First-principles data

With r2SCAN+rVV10, we obtain for a neutral Zn-on-Y antisite defect in YNi₂Zn₃ [P6/mmm] (vs. pure elements, 36 atoms/cell) a formation enthalpy of 2.7 eV.
With r2SCAN, we obtain for YBiC3N6 [R3c] an electron effective mass of 1.01 m₀.
Calculations on Ba3Mg6CuAg2In3 [Fmm2] with r2SCAN (remark: doubtful: it includes the strain energy of another functional's geometry) yield a formation energy of -0.3 eV per atom.
Calculations on a (110)-oriented Pt₂Ni₃Al₅ surface [P2/m] (10.9 Å thick) with HSE06 yield a computed band gap of 0.0 eV.
With WC, we obtain for Sr₂Ni₂Sb₂N [P-1] a density of states within about 0.4 eV of the Fermi energy of 0.588 states/eV per atom.
Calculations on a (10-10)-oriented BaMnP₂Se₈ surface [P-3] (15.8 Å thick) with r2SCAN yield a mean nearest-neighbour distance of 2.333 angstrom, a separation of the film's two opposite outermost atomic planes of 15.80 angstrom and a minimum atomic pair distance r_min of 2.134 angstrom.
Calculations on monoclinic LaPO₄ with HSE06 yield a computed largest gap near EF of 7.486 eV and a computed HOMO-LUMO gap of 7.486 eV. As measured, it has a band gap of 8.7 eV.
With r2SCAN+SOC, we obtain for a neutral Mo vacancy (site 1 of 2) in TaWMo₂S₈ [Pm] (cell size N_atoms = 24) a density of states within about 0.4 eV of the Fermi energy of 0.381 states/eV per atom.
With r2SCAN, we obtain for a (100)-oriented RhCo₂ surface [P4/nmm] (3.9 Å thick) an E_vac − EF of 4.3 eV.
Calculations on Nb substituting for Ta in TaRhSi [Pnma] (1 in 8) with rev-vdW-DF2 (remark: doubtful: the average over energy may be far from the value at the Fermi level itself, and can even change the other way) yield a density of states within about 0.4 eV of the Fermi energy of 0.348 states/eV per atom.
Calculations on Ga incorporated on the Zn sublattice in Sc₃ZnAl₂ [P4/mmm] (1/4 substitution) with AM05 (remark: doubtful: it includes the strain energy of another functional's geometry) yield a ΔE_sub of -0.5 eV.
Calculations on Ge incorporated on the Al sublattice in Rh₃Al [I4/mmm] (1/8 substitution) with MACE-MPA-0 (machine-learned potential) yield a ΔE_sub of 0.9 eV.
With r2SCAN, we obtain for P incorporated on the Al sublattice in chalcopyrite AgAlSe₂ [I-42d] (1/8 substitution) a computed largest gap near EF of 1.196 eV and a computed HOMO-LUMO gap of 1.196 eV. In the lab, undoped AgAlSe2 (I-42d) shows a band gap of 2.55 eV.
Calculations on a thin film exposing the (010) face of Al₂Cu (≈8-Å-thick layer, film plane {110} in the underlying cubic frame, outermost Cu exchanged for Ru) with rev-vdW-DF2 (remark: doubtful) yield a density of states within about 0.2 eV of the Fermi energy of 0.385 states/eV per atom.
Calculations on Sc₂Pb₃Ge [Pm] with r2SCAN yield a polycrystalline transverse sound velocity of 1.737 km/s and a θD from the mean sound velocity of 200.1 K.
Calculations on a thin film exposing the (110) face of ZrNi₂Ga (≈8 Å thick, Ga → In substitution at the outermost Ga sites) with HSE03 yield a density of states within about 0.2 eV of the Fermi energy of 0.457 states/eV per atom.